Calculated properties

At the PBE+D3(BJ) level, α-calcium fluoride (8 GPa) shows a calculated band gap of 7.9 eV. Measurements on CaF2 (Fm-3m) at ambient pressure find a band gap of 11.8 eV. At the r²SCAN+rVV10 level, alpha-Sn [Fd-3m] shows a volume of 35 Å³/atom. In the lab, it shows a volume of 34.19 Å³/atom (diffraction).